When FeNi (P4/mmm) is measured, the volume is 11.49 Å³/atom (diffraction). r²SCAN predicts that L10 FeNi (P4/mmm) has a volume of 11.2 Å³ per atom. HSE06 predicts that Na6BaCa3Nb2P8 (P-3m1) has a volume of 24.6 Å³ per atom. r2SCAN+rVV10 gives TlSb2O6 (P-31m) a volume of 13.9 Å³ per atom. r2SCAN+rVV10 gives GaSb (Pbcm) a volume of 25.1 Å³ per atom. r²SCAN predicts that NiCu2Al6 (I4/mmm) has a volume of 15.4 Å³ per atom. r2SCAN+rVV10 predicts that Ta3W4GeSi13 (I4mm) has a volume of 13.9 Å³ per atom. HSE06 predicts that BaAs2O6 (P63/mcm) has a volume of 13.4 Å³ per atom. r²SCAN gives BeSiAs2 (Pmc2_1) a volume of 18.9 Å³ per atom. r2SCAN+rVV10 gives InSb3O6 (Pbca) a volume of 16.0 Å³ per atom. r2SCAN+rVV10 predicts that LiMo2O6 (R3) has a volume of 11.1 Å³ per atom. r²SCAN gives Cs2GeCl3F (Pnma) a volume of 32.9 Å³ per atom. r2SCAN+rVV10 predicts that K2NaAgAl4S8 (P21/c) has a volume of 22.5 Å³ per atom.